Calculations on the AuGeSc (11-20) surface [P63mc, #186] (slab thickness = 4.4 Å) with r²SCAN (remark: doubtful: it includes the strain energy of another functional's geometry) yield a surface energy of 1.31 J/m2. Calculations on the (11-20) surface of alpha-alane (AlH3) (slab thickness = 8.8 Å) with PBEsol yield a computed min. direct gap of 2.479 eV. As measured, bulk AlH3 (R-3c) has an optical gap of 3.72 eV (powder, UV-vis diffuse reflectance absorption edge).